Calculated properties

compound & symmetry & system & method & calculated smallest direct gap [eV] & experimental value \\
\hline
ordered In0.25Ga0.75N & Pm & uniaxial strain ∥ [010]: +2%, transverse dimensions constant & HSE06@PBE & 1.878 & In0.25Ga0.75N (alloy, P63mc): band gap 2.55 eV (film, 105 nm, 295 K, optical transmission) \\